Computed values

Within hybrid DFT (HSE06), ZnTa4In5 [P4/mmm] is found to have a cell volume per atom of 19.6 Å3/atom.

Pt2Cu3Ag2 [R3m] was studied in DFT (PBEsol), where its cell volume per atom equals 14.0 Å3/atom.

Within DFT (r2SCAN), YbPt [Pm-3m] ((111)-plane biaxial strain: +2.4%) (remark: doubtful) is found to have a cell volume per atom of 20.9 Å3/atom. In experiments on unstrained YbPt (Pnma), the volume is 20.63 Å³/atom (diffraction).

Within rVV10, SnBrI [Pnma] (+1% biaxial strain in the (001) plane) is found to have a cell volume per atom of 35.0 Å3/atom.

La6IrO12 [R-3] was studied in DFT (r2SCAN), where its cell volume per atom equals 16.0 Å3/atom.

InSbS2 [R3m] (-0.75% biaxial strain in the (0001) plane) was studied in r²SCAN+rVV10, where its cell volume per atom equals 25.4 Å3/atom.

ordered ZnSi0.75Ge0.25O3 [P-1] (P = 7.5 GPa) was studied in PET-OMAD-S (machine-learned potential), where its cell volume per atom equals 8.3 Å3/atom.

ZrSHCl [R3m] was studied in HSE06+D3(BJ), where its cell volume per atom equals 16.0 Å3/atom.

ordered Sn0.125Si0.875C [R3m] ((0001)-plane biaxial strain: +1%) was studied in DFT (r2SCAN), where its cell volume per atom equals 11.2 Å3/atom.

Within PET-OMat-S (machine-learned potential), BaAu2SiS3Se [C2] (C2 ordering, 50% unlike pairs) is found to have a cell volume per atom of 26.3 Å3/atom.

Ta7Si [I4/mmm] was studied in DFT (r2SCAN), where its cell volume per atom equals 17.5 Å3/atom.

Within MACE-MPA-0 (machine-learned potential), Cr5NiTe8 [P2/m] (-0.5% biaxial strain in the (001) plane) is found to have a cell volume per atom of 23.8 Å3/atom.

Within hybrid DFT (HSE06), Rb2CdPbTe4 [I-42m] is found to have a cell volume per atom of 38.1 Å3/atom.

Within DFT (r2SCAN), ordered Ga0.5Al0.5BAs2 [Ima2] is found to have a cell volume per atom of 18.2 Å3/atom.

Within DFT (PBEsol), WAlO4 [C2/m] ((001)-plane biaxial strain: +2.4%) is found to have a cell volume per atom of 10.2 Å3/atom. As measured, unstrained WAlO4 (C2/m) has a volume of 9.78 Å³/atom (diffraction).

Within hybrid DFT (HSE06), Hf4Pd3Au [Pm] is found to have a cell volume per atom of 19.0 Å3/atom.

BaHfN2O8 [P-3] was studied in DFT (PBEsol), where its cell volume per atom equals 12.2 Å3/atom.

Within DFT (PBEsol), InSbF6 [C2/m] (-3% uniaxial strain along [100]) is found to have a cell volume per atom of 17.7 Å3/atom.

Within PET-MAD-S 1.6 (machine-learned potential), ScInCS [P2/m] (+1% strain applied along the [001] axis) is found to have a cell volume per atom of 16.1 Å3/atom.

zinc-blende SiGe [F-43m] (-2.4% uniaxial strain along [001]) was studied in hybrid DFT (HSE06), where its cell volume per atom equals 21.1 Å3/atom.

Sc5Ag4Tl [P4/mmm] was studied in PET-OMat-S (machine-learned potential), where its cell volume per atom equals 21.0 Å3/atom.

Hf3Nb2C4 [C2/m] was studied in PET-MAD-S 1.6 (machine-learned potential), where its cell volume per atom equals 13.2 Å3/atom.

ordered Nb0.3Ta0.7 [C2/m] was studied in DFT (PBEsol), where its cell volume per atom equals 17.6 Å3/atom.

Within DFT (PBEsol), Ta2WB6 [R-3m] (-1% uniaxial strain along [11-20]) is found to have a cell volume per atom of 8.9 Å3/atom.

Within DFT (PBEsol), Ti2Nb2CoAl7 [Imm2] is found to have a cell volume per atom of 15.1 Å3/atom.

MgLa2MoO6 [R-3] was studied in DFT (PBEsol), where its cell volume per atom equals 12.3 Å3/atom.

Within DFT (r2SCAN), Zr5NiZn4 [P4/mmm] is found to have a cell volume per atom of 17.9 Å3/atom.

Cu3SbTe4 [Pmm2] (Amm2-ordered) was studied in PET-OMat-S (machine-learned potential), where its cell volume per atom equals 28.6 Å3/atom.

Within MACE-MPA-0 (machine-learned potential), PdPtSi [P4/nmm] is found to have a cell volume per atom of 15.6 Å3/atom.

Within PET-OMAD-S (machine-learned potential), HfTa4C3N [Cm] is found to have a cell volume per atom of 12.1 Å3/atom.

Within DFT-LDA, FePt6In [P4/mmm] is found to have a cell volume per atom of 14.8 Å3/atom.

Within MACE-MPA-0 (machine-learned potential), Na2SeO4 [Cmcm] is found to have a cell volume per atom of 14.7 Å3/atom. Experimentally, Na2SeO4 (Fddd) has a volume of 13.94 Å³/atom (diffraction).